Computed values

Compound, Space group, System, Functional, Calculated band gap [eV], measured
monoclinic zirconium oxide, "P2_1/c, monoclinic", -, LDA, 3.58, band gap 5.5 eV
Cu4PdNiSn2, "Pmm2, orthorhombic", "under biaxial strain of -3% in the (001) plane, other dimensions fixed", PBE, 0.00, -
AlTaCSi, "R3m, rhombohedral", -, PBE, 0.00, -
HfTiO4 (hafnium titanate), "P2_1, monoclinic", -, PBE0, 4.81, "HfTiO4 (orthorhombic, Pbcn): optical gap 3.42 eV (film, as deposited, indirect allowed transition, XPS Hf:Ti 0.48:0.52, optical absorption)"